DFT results

Formula & Space group & System & lab value & Functional & Remark & Result \\
\hline
orthorhombic WMo3S6Se2 & No. 44 & - & - & SevenNet-0+D3(BJ) (machine-learned potential) & - & mean atomic volume 17.9 Å³ per atom \\
tetragonal CaC2 & No. 139 & - & - & mBJ & - & reciprocal of the direction-averaged inverse hole effective mass 2.683 m0 \\
rhombohedral AgScSeTe & No. 160 & - & - & DFT-LDA & doubtful: the gap is so narrow that the bands may be inverted & CBM effective mass 1.23 m0 \\
La2Cu2Au3 & C2/m & at 2 GPa & - & GGA-PBEsol & - & mean atomic volume 19.7 Å³ per atom \\
trigonal SiC & No. 164 & - & SiC (3-layer polytype, F-43m): highest zone-centre phonon 795 cm⁻¹ (Raman) & HSE & without LO-TO splitting & top zone-centre optical mode 971 cm-1 \\
Y3ScO6 & R-3 & +4.5% uniaxial strain along [0001] & - & r²SCAN & - & energy relative to the unstrained structure 11.63 meV/atom; stress along the uniaxial loading direction (positive for tension) 6.221 GPa \\
Mn8Te3Se5 & Cm & on the lattice of Zn8Te3Se5 & - & r2SCAN+rVV10 & - & magnetic moment per atom 2.44 μB/atom \\
monoclinic Ba2Pt2Au2BiAsSb2 & No. 6 & - & - & MACE-MPA-0 (machine-learned potential) & - & ΔEf -0.70 eV per atom \\
tetragonal Zr9Pd11 & No. 87 & under an applied pressure of 16 GPa & - & EAM (force field) & - & mean atomic volume 17.6 Å³ per atom \\
Si4Ge3Sn & Pmm2 & - & - & SevenNet-l3i5 (machine-learned potential) & without LO-TO splitting & top zone-centre optical mode 343 cm-1 \\
monoclinic C10O10Mn2 & No. 15 & using the C10O10Tc2 cell parameters & - & DFT-LDA & - & calculated band gap 2.84 eV \\
trigonal AuCuIn2Si4 & No. 156 & - & - & DFT-LDA & doubtful & DOS within ~0.2 eV of EF 0.431 states/eV per atom \\